DFT results

When BN₂Sc (space group C2/m) is calculated with DFT-PBE, the theoretical band gap is 0.0 eV.

When a neutral Hf-on-Ge antisite defect (Hf_Ge) (site 2 of 2) in Ge₂HfO₈Zr (space group I-4) (supercell of 24 atoms) is calculated with HSE06@PBE, the theoretical widest gap near the Fermi level is 5.940 eV and the theoretical gap between filled and empty levels is 5.940 eV.

We ran DFT-PBEsol on a (11-20)-oriented surface of Ga₂NP (space group P3m1) (3.5 Å thick film) and found that its surface energy is 0.4 J/m².

We ran PBEsol+D3(BJ) on a neutral Li vacancy (V_Li) in HLiO (space group P4/nmm) (supercell of 48 atoms) and found that its net spin moment of the cell is 1 μB and its largest spin moment on one atom is 0.183 μB.

When a neutral Ge vacancy (V_Ge) (next to 1 Ge) in Ba₅Ge₃ (space group P4/ncc) (supercell of 32 atoms) is calculated with DFT-PBEsol, the mean outward shift of the defect site's first shell of neighbours is -0.075 Å and the largest shift of a host atom is 0.273 Å.

When a neutral Ni-on-Pd antisite defect (Ni_Pd) in FeNi₂Pd (space group P4/mmm) (32-atom cell, μi = μi(pure element)) is calculated with MACE-MPA-0 (machine-learned potential), the defect formation energy is 0.0 eV.

When AsTa (space group I4₁md) is calculated with DFT-PBEsol, the lattice constant a is 3.432 Å, the lattice constant c is 11.60 Å, the density is 12.44 g/cm³, the mean distance to the nearest neighbour is 2.597 Å and the shortest distance between two atoms is 2.597 Å. In the lab, it shows a = 3.433, c = 11.633 Å (tetragonal I4_1md, 80 K, synchrotron powder XRD).

When a (001)-oriented surface of moganite (O₂Si) (13.7 Å thick film) is calculated with PBE0@PBE, the ionization potential is 8.5 eV. In the lab, O2Si (amorphous) shows an ionisation energy of 9.4 eV.

We ran DFT (r2SCAN) on a neutral Pb-on-Si antisite defect (Pb_Si) (next to 3 Ge and 1 Pb) in Ge₆Pb₂Si₃Sn (space group P31m) (supercell of 36 atoms) and found that its theoretical gap between filled and empty levels is 0.000 eV.

We ran optB88-vdW on a (100)-oriented surface of GePdPtSi (space group Pmn2₁) (5.4 Å thick film) and found that its work function is 4.7 eV.

When a neutral Ru vacancy (V_Ru) in PdRuSi₄ (space group R-3m) (24-atom cell, μi = μi(pure element)) is calculated with DFT-PBEsol, the defect formation energy is 2.3 eV.

We ran PBE0@PBE on a neutral P-on-Ga antisite (next to 1 As and 3 P) in CuPt-ordered Ga2PAs (space group R3m) (28-atom cell) and found that its theoretical widest gap near the Fermi level is 1.357 eV and its theoretical gap between filled and empty levels is 1.357 eV. Experiment gives undoped GaP0.5As0.5 (alloy, F-43m) a band gap of 2.05 eV.

When a (10-11) slab of LiNbO₃ (≈9-Å-thick layer) is calculated with DFT-PBE, the lattice constant a is 5.245 Å, the lattice constant b is 5.690 Å, the mean distance to the nearest neighbour is 1.889 Å and the height between the outermost atoms is 8.033 Å.

When a Sb substitutional on Te (Sb_Te) in a sheet of Ga₂SeTe (with 25% antimony and +0.5% equibiaxial strain in the sheet plane) is calculated with DFT-PBEsol (remark: doubtful), the work function is 5.6 eV.

When a Cl substitutional on Se (Cl_Se) (site 5 of 5) in Bi₂CuLaSe₅ (space group P3m1) (substituted fraction x = 1/20) is calculated with PBE+D3 (remark: doubtful), the net spin moment of the cell is 0.000 μB and the largest spin moment on one atom is 0.000 μB.

We ran DFT-PBEsol on a neutral Pb vacancy (V_Pb) (next to 6 S) in Pb₄S₂SeTe (space group R3m) (32-atom cell, μi = μi(pure element)) (remark: doubtful: it includes the strain energy of another functional's geometry) and found that its defect formation energy is 2.4 eV.

We ran DFT (r2SCAN) on the (010) surface of CaBAs (space group C2/m) (7.1 Å film) and found that its mean distance to the nearest neighbour is 2.280 Å, its distance between the film's outermost nuclei is 6.365 Å and its shortest distance between two atoms is 1.517 Å.

We ran WC on a (100)-oriented surface of CoFe₂ (space group Fmmm) (7.1 Å thick film) and found that its net moment is 2.4 μB per atom.

We ran r²SCAN+rVV10 on a Fe substitutional on Mo (Fe_Mo) in MoS₃SeW (space group P3m1) (substituted fraction x = 1/4) and found that its substitution energy is 3.2 eV.

We ran PBE0 on a (001)-oriented surface of rock-salt NSc (space group Fm-3m) (15.8 Å thick film) and found that its ionization potential is 4.5 eV.

We ran PBE+D3(BJ) on a sheet of BiSbTe3 (space group P21/m) (2 layers) and found that its ionization potential is 4.8 eV.

When a (101)-oriented surface of SiTa₂ (space group I4/mcm) (7.7 Å thick film) is calculated with DFT (LDA), the work function is 4.3 eV.

We ran PBE0@PBE on GeS₄Se₄Si₃ (space group P1) and found that its theoretical band gap is 3.4 eV.

We ran HSE06@PBE on a (100)-oriented surface of β-Ga₂O₃ (space group C2/m) (17.9 Å thick film) and found that its electron affinity is 4.4 eV. Experiment gives it an electron affinity of 4 eV (single crystal, (100) face, photoemission spectroscopy).